Simulation summary

At the DFT (LDA) level, rock-salt ZrAs shows an average DOS within approximately ±0.2 eV of the Fermi level of 0.482 states/eV per atom and a Fermi-surface average of v_F of 7.483 10⁵ m/s.
According to DFT (PBE), 2H delafossite CuGaO2 (+3% biaxial strain in the (0001) plane) has an out-of-plane strain normal to (0001) of -1.228 %.
At the GFN1-xTB (tight binding) level, ordered Sn0.125Si0.375Ge0.5 [Cm, monoclinic] shows a total energy with respect to the Cm configuration with 33% unlike-atom pairs of 13.10 meV atom⁻¹.
According to DFT (PBEsol), PdPtNi2 [Cmmm, orthorhombic] has an average DOS within approximately ±0.2 eV of the Fermi level of 1.578 states/eV per atom, a Fermi-surface average of v_F of 2.591 10⁵ m/s, a spin polarisation near the Fermi level of -60.05 %, a largest atomic spin magnetic moment of 0.712 μB, a Drude ħω_p (rms average over x, y and z) of 6.409 eV and a bulk resistivity × MFP, directional mean of 5.088 10⁻¹⁶ Ω m².
According to DFT (r2SCAN), SnSi11 [C222] (+0.8% biaxial strain in the (001) plane) has a computed E_g of 0.00 eV.
At the MACE-MPA-0 (machine-learned potential) level, HgZn3S3Se [P3m1, trigonal] (+3% uniaxial strain along [1-100]) shows an average volume per atom of 22.9 Å^3/atom.
According to DFT (LDA), B2NP [R3m, rhombohedral] (-2% biaxial strain in the (0001) plane) has a lowest optical-branch frequency at the BZ center (negative for an imaginary mode) of 291.9 cm^-1.
According to DFT (PBEsol), ordered Nb0.4Ta0.6 [I4/mmm, tetragonal] has an average DOS within approximately ±0.2 eV of the Fermi level of 1.385 states/eV per atom.
According to PET-OMat-S (machine-learned potential), Co2PtPd [Pmmm, orthorhombic] (-0.75% biaxial strain in the (001) plane) has an average volume per atom of 13.2 Å^3/atom.
According to AM05, HfNbO4 [P21/c, monoclinic] (remark: doubtful) has an average DOS within approximately ±0.4 eV of the Fermi level of 0.526 states/eV per atom.
According to DFT (PBE), ordered Sc0.5In0.5N [P4/mmm, tetragonal] (remark: doubtful: it includes the strain energy of another functional's geometry) has a ΔE vs. P2/m order of 26.13 meV atom⁻¹.
According to DFT (r2SCAN), MoP [P-6m2, hexagonal] (+3.6% biaxial strain in the (0001) plane) has an average volume per atom of 15.2 Å^3/atom. Experiment gives unstrained MoP (P-6m2) a volume of 14.35 Å³/atom (diffraction).
At the DFT (PBEsol) level, VTaO4 [Cmmm, orthorhombic] (at 5 GPa) shows a longest Ta–X distance (X = first-shell neighbor) of 1.992 angstrom and a volumetric strain of -2.105 %.
According to DFT (LDA), an ultrathin sheet of MnPS3 (on the lattice of MnPSe3) has a net magnetic moment μ of 0.90 μ_B/atom.
At the PET-OMat-S+D3(BJ) (machine-learned potential) level, CuAu-ordered GaP0.5As0.5 (+0.5% uniaxial strain along [001]) shows an average volume per atom of 21.5 Å^3/atom.
At the rVV10 level, Sn4C3Ge [P3m1, trigonal] shows a volumetric mass density of 6.142 g/cm3, an average nearest-neighbor distance ⟨d_NN⟩ of 2.285 angstrom, a cell length a of 3.757 angstrom, a c-axis length of 12.91 angstrom and a mean first-shell distance ⟨R⟩ for the Sn site of 2.266 angstrom.
According to DFT (PBE), ZnSiO3 [Imm2] (-3% uniaxial strain along [010]) has a harmonic average of the effective mass of holes over crystal directions of 0.979 mₑ, an E_strained − E_unstrained of 7.361 meV atom⁻¹ and a σ_uniaxial (tensile > 0) of -8.480 GPa.
According to DFT (PBE), MnBi [P63/mmc, hexagonal] (-0.75% biaxial strain in the (11-20) plane) has a computed E_g of 0.00 eV. As measured, unstrained MnBi (low-temperature phase, NiAs type, P63/mmc) has a band gap of 0 eV (metallic, no gap).
At the MACE-MPA-0 (machine-learned potential) level, ordered Sn0.625Ge0.375 [P-43m, cubic] (-1.2% biaxial strain in the (001) plane) shows an average volume per atom of 30.2 Å^3/atom.
At the DFT (r2SCAN) level, pyrite-type HAlO2 (+1.6% uniaxial strain along [001]) shows a harmonic average of the effective mass of holes over crystal directions of 1.130 mₑ, an E_strained − E_unstrained of 2.194 meV atom⁻¹ and a σ_uniaxial (tensile > 0) of 6.420 GPa.
At the SevenNet-l3i5+D3(BJ) (machine-learned potential) level, Ba2ZrSnO6 [Fm-3m, cubic] shows a formation energy from the elements of -2.85 eV atom⁻¹.
According to DFT (PBEsol), CdZn3Se2Te2 [Pm, monoclinic] (+1.2% biaxial strain in the (001) plane) has an E_strained − E_unstrained of 1.974 meV atom⁻¹ and a mean in-plane stress σ_∥ (positive = tensile) of 1.103 GPa.
According to DFT (PBE), WReS3Te [P3m1, trigonal] has a net magnetic moment μ of 0.05 μ_B/atom.
At the DFT (PBEsol) level, LiInB2C2 [P-3m1] shows a computed E_g of 0.00 eV.